Simulation summary

We ran vdW-DF3-opt2 on cesium sodium oxide (CsNaO) in R-3m and found that its atomic volume is 23.1 Å³ per atom. When cobalt manganese selenide (CoMnSe2) in P-4m2 is calculated with DFT-r2SCAN, the atomic volume is 23.1 Å³ per atom. When CsRu(AsO4)2 in C2/m is calculated with DFT-r2SCAN, the atomic volume is 16.5 Å³ per atom. We ran DFT-PBE on TbMg6 intermetallic in R-3m and found that its atomic volume is 24.0 Å³ per atom. When rubidium nickel manganese chloride (Rb2NiMnCl6) in P4/mmm is calculated with r2SCAN+U+rVV10, the atomic volume is 23.9 Å³ per atom. We ran DFT-r2SCAN on lanthanum manganese nitride (LaMn2N2) in I4/mmm and found that its atomic volume is 13.1 Å³ per atom. We ran DFT-r2SCAN on iron cobaltite in Imma and found that its atomic volume is 9.8 Å³ per atom. We ran r2SCAN+rVV10 on antifluorite Li2Te in Fm-3m and found that its atomic volume is 22.7 Å³ per atom. Measurements on it find a volume of 22.93 Å³/atom (diffraction). When Gd3MnI3 in P21/m is calculated with DFT-PBE, the atomic volume is 33.8 Å³ per atom. When praseodymium iridium boride (PrIr2B2) in Fddd is calculated with DFT-PBE, the atomic volume is 15.3 Å³ per atom. We ran r2SCAN+U on thallium molybdenum fluoride (Tl3Mo2F9) in R3m and found that its atomic volume is 17.9 Å³ per atom. We ran r2SCAN+rVV10 on lithium magnesium tin selenide (Li2MgSnSe4) in P2/m and found that its atomic volume is 20.5 Å³ per atom. We ran r2SCAN+rVV10 on anti-Ruddlesden-Popper Ca4Sb2O and found that its atomic volume is 25.2 Å³ per atom. As measured, it has a volume of 25.53 Å³/atom (diffraction). When B2 MnNi in Pm-3m is calculated with DFT-r2SCAN, the atomic volume is 12.5 Å³ per atom. Experimentally, it has a volume of 13.23 Å³/atom (diffraction). We ran r2SCAN+U on calcium manganese chromium oxide (Ca2MnCrO6) in C2/m and found that its atomic volume is 10.4 Å³ per atom. When yttrium oxychloride in R-3m is calculated with DFT-r2SCAN, the atomic volume is 19.9 Å³ per atom. Experiment gives YOCl (P4/nmm) a volume of 16.75 Å³/atom (diffraction).